DFT results

| formula | symmetry | functional | volume [Å³/atom] | observed |
|---|---|---|---|---|
| C7H5Cl5OTi | #2 | r2SCAN+rVV10 | 15.0 | volume 15.56 Å³/atom (123 K, diffraction) |
| GaAuMg3 | #12 | r2SCAN | 19.7 | - |
| PdAgAu4 | P-1 | r2SCAN | 17.0 | - |
| AuAg5Se3 | #2 | r2SCAN | 21.7 | - |
| V3NiGa4 | Pmn21 | r2SCAN | 13.9 | - |
| In2NiY6 | #189 | r2SCAN | 27.8 | - |
| CoCrMo | #74 | r2SCAN | 12.5 | - |
| Fe2PbBa3O9 | #164 | r2SCAN+U | 13.4 | - |
| TiSb3P6O24 | #146 | r2SCAN+U | 13.5 | - |
| Mg2NaRb2H7 | #139 | r2SCAN | 14.7 | - |
| Ag6SbO6 | #163 | r2SCAN | 14.2 | - |
| PuCaKBr6 | #163 | r2SCAN+rVV10 | 36.2 | - |
| ThCdI6 | #162 | r2SCAN+rVV10 | 42.8 | - |
| Sr4Pt2Ga3 | C2/m | r2SCAN | 27.1 | - |
| cobalt(II) telluride | #160 | r2SCAN | 19.2 | - |
| C20H28NiS6 | #2 | r2SCAN+rVV10 | 9.8 | - |